DFT results

SrLiP (space group P-6m2) by r²SCAN+rVV10 => net magnetic moment μ 0.00 Bohr magnetons per atom
NaTl2 (space group I4/mmm) by derived from the RPA on formation and cohesion (on PBEsol's orbitals) => RPA formation energy of the compound per Tl atom -0.14 eV
HgSrSi (space group C2/m) by r²SCAN => density 6.79 g/cm3, energy relative to competing phases -9 meV per atom, crystal binding energy relative to isolated atoms 2.81 eV/atom, total density of states (TDOS) at E_F 0.36 per eV per atom
Lu2Si2O7 (space group C2/m) by r²SCAN => G 70 GPa, Young's modulus E 184 GPa; vs lab value: Young's modulus = 178 GPa